First-principles data

When wurtzite-derived Zn₂PN₃ is calculated with r²SCAN, the volume is 10.4 Å³/atom.
We ran PBEsol on B1 BaO and found that its lattice parameter a is 5.492 Å. Experimentally, it has a = 5.539 Å.
When InP is calculated with revPBE+D3, the lattice parameter a is 5.871 Å. When it is measured, a = 5.87 Å (cubic, single crystal).
When half-Heusler TiCoSb is calculated with vdW-DF3-opt2, the net spin moment is 0.00 μB/atom.
When LiFePO₄ (Pnma) (r2SCAN+U relaxed structure) is calculated with HSE06, the computed band gap is 4.14 eV.
We ran revPBE+D3 on hexagonal Mn₅Si₃ (P6₃/mcm) (remark: in its own antiferromagnetic order) and found that its net spin moment is 0.00 μB/atom.
When tolbachite (CuCl2) (C2/m) is calculated with LDA, the lattice parameter a is 6.643 Å, the unit cell dimension b is 3.224 Å, the unit-cell parameter c is 6.447 Å and the lattice angle β is 123.31 deg. When CuCl2 (C2/m) is measured, a = 6.799, b = 3.294, c = 6.772 Å (monoclinic layered, 2.55 K, neutron powder diffraction, on the paper's own axes).
We ran optB88-vdW on C15 ScCo₂ and found that its net spin moment is 0.53 μB/atom.